Simulation summary

Co2 P2 Tl1 [I4/mmm] was studied in r²SCAN, where its volume equals 17.6 Å^3/atom.
The (001) surface of GaZrSe [P4/nmm] was studied in r2SCAN+rVV10, where its E<sub>vac</sub> − E<sub>F</sub> equals 5.03 eV.
Within r2SCAN+rVV10, Cl1 La1 Te1 [Pnma] is found to have a magnetic moment per atom of 0.00 μ_B/atom.
Within r²SCAN, K6CdO4 [P63mc] is found to have a calculated band gap E<sub>g</sub> of 2.16 eV.
Within r2SCAN+rVV10 (on a learned potential's structures, which DFT didn't relax again where its forces were small, with any size correction from that potential's own relaxations), Cs2SnBr6 [P63mc] (ion: Br, by: vacancy, directions: 1) is found to have a migration barrier for vacancy-mediated Br diffusion of 0.95 eV.
The (110) surface of B2 HfRu [Pm-3m] was studied in PBE, where its E<sub>vac</sub> − E<sub>F</sub> equals 4.28 eV.
Within VASP (PBEsol), H in Sc-doped Cu (150 ppm Sc, 130 °C) is found to have an activation energy for migration of 0.410 eV, a binding energy to the trap of 0.0670 eV, a log10 of the apparent diffusivity in m²/s of -11.46 and a base-10 logarithm of the permeability coefficient in mol/(m s Pa^½) of -15.18.
Ba1 Bi1 I1 O2 [Cmcm] was studied in r2SCAN+rVV10, where its volume equals 24.8 Å^3/atom. As measured, Ba1 Bi1 I1 O2 (Cmcm) has a volume of 24.69 Å³/atom (diffraction).
10^15 cm⁻³ Ag-doped SnSe from growth at 500 °C and anion share 1 was studied in VASP (PBEsol with hybrid band edges), where its log10 of the free hole concentration p in cm⁻³ equals 19.00, its acceptor binding energy equals 0.00916 eV, its log₁₀ of the charge carried by compensating defects in e per cm³ equals 14.03 and its dopant supersaturation equals -0.679 eV.
2H-PbI2 [P-3m1] was studied in rev-vdW-DF2, where its formation energy equals -0.63 eV atom⁻¹. Experimentally, it has a formation enthalpy of -175.5 kJ/mol, or -0.6063 eV/atom (standard enthalpy quoted from a thermochemical table).
Within r²SCAN, the (1 0 0) samarium monoaluminate perovskite surface is found to have a surface energy σ of 1.81 J/m².
Interstitial O in Rb26Si6O25 [P3] was studied in r²SCAN, where its single-atom oxygen binding energy in the host equals 1.04 eV, its relaxation volume of one O interstitial equals -5.2 Å3 and its ΔM<sub>tot</sub> of the cell on adding one O atom equals 0.00 μ_B.
Ce1 N2 Sr1 [R-3m] was studied in PET-OMat, on slabs that it relaxed and DFT didn't, where its average surface energy of the equilibrium crystal shape from slabs relaxed only with a machine-learning potential equals 0.57 J/m², its area fraction of the dominant facet family in the Wulff shape (slabs relaxed by MLIP only) equals 100 %, its Wulff shape flatness (slabs relaxed with an MLIP only) equals 1, its elongation of the equilibrium crystal shape from slabs relaxed only with a machine-learning interatomic potential equals 1.01 and its sphericity Ψ of the Wulff construction from MLIP-relaxed slabs without DFT relaxation equals 0.81.
Al2O3: α-Al2O3 with 1 C and 2 Ga added, and 1 Al and 1 O removed, in charge state −1, structure a600db was studied in our DFT code (PBEsol), where its net change in energy since the start equals -0.67 eV.
Within r2SCAN+rVV10, the (3 1 1) rock-salt zirconium(II) oxide surface (remark: perhaps lowered by a distortion) is found to have a surface energy σ of 0.92 J/m².
Ge–35% Si alloy with gallium doping of 10^19.4 cm⁻³, grown at 850 °C under a hydrogen partial pressure of 10^−1.5 bar and post-annealed at 650 °C was studied in HSE (25% exact exchange in Si, 33% in Ge), where its acceptor binding energy equals 0.0244 eV.
the (10-10) Nb1 Rh5 surface [P-62m] was studied in PBE, where its surface energy σ equals 2.47 J/m².
I2 Li4 O1 [I4/mmm] was studied in r²SCAN, where its volume equals 19.0 Å^3/atom.
F7 In1 Zr1 [P2<sub>1</sub>] was studied in r2SCAN+rVV10, where its density equals 4.68 g/cm^3, its formation energy with respect to competing phases equals 20 meV per atom and its E<sub>coh</sub> equals 5.16 eV atom⁻¹.
ordered Mg<sub>0.5</sub>Zn<sub>0.5</sub> [Fd-3m] (spin-restricted) was studied in r²SCAN, where its formation energy equals 0.04 eV atom⁻¹. Experiment gives MgZn (phase not stated) a formation enthalpy of -17.6 kJ/mol.
N1 O5 V1 [P2<sub>1</sub>/m] was studied in r2SCAN+rVV10, where its calculated band gap E<sub>g</sub> equals 1.92 eV.
Within r2SCAN's harmonic phonons, F6 Ni1 Zn1 [R-3] is found to have a ΔE<sub>g</sub>(ZPR) at fixed lattice constants with r²SCAN phonons of -448 meV and a phonon-induced bandgap shift ΔE<sub>g</sub> at T = 300 K (r2SCAN phonons, no thermal expansion) of -592 meV.
Within PBE, ScRe [P4/nmm] is found to have a density of 9.83 g/cm^3, a formation energy with respect to competing phases of 127 meV per atom, an E<sub>coh</sub> of 6.11 eV atom⁻¹ and a D(E<sub>F</sub>) of 0.65 per eV per atom.
Within r²SCAN, the (111) surface of Ni2ZrSn [Fm-3m] (no spin) is found to have an E<sub>vac</sub> − E<sub>F</sub> of 4.66 eV.
CaIrP [Pnma] was studied in r²SCAN, where its density equals 8.54 g/cm^3, its formation energy with respect to competing phases equals 199 meV per atom, its E<sub>coh</sub> equals 5.13 eV atom⁻¹ and its D(E<sub>F</sub>) equals 0.35 per eV per atom.
Bi1 Tl1 [Pm-3m] was studied in r²SCAN, where its magnetic moment per atom equals 0.00 μ_B/atom.
Ca3 Mg4 Si4 [Pm] was studied in r²SCAN, where its magnetic moment per atom equals 0.00 μ_B/atom.
Cl1 H1 La1 [P4/nmm] was studied in r²SCAN, where its formation energy equals -1.53 eV atom⁻¹.
Within r²SCAN, Al2 N3 Sc1 [Cmc2<sub>1</sub>] is found to have a density of 3.39 g/cm^3, a formation energy with respect to competing phases of 119 meV per atom and an E<sub>coh</sub> of 5.96 eV atom⁻¹.
the (2 1 0) Ge1 Pt1 Rh1 surface [Pnma] was studied in r²SCAN, where its E<sub>vac</sub> − E<sub>F</sub> equals 4.94 eV.
Within HSE06, Cl13 Na5 Pb2 [P-1] is found to have a calculated E<sub>g</sub> (direct) of 2.31 eV.
Au1 Ca1 [Pnma] was studied in PBE, where its formation energy equals -0.82 eV atom⁻¹.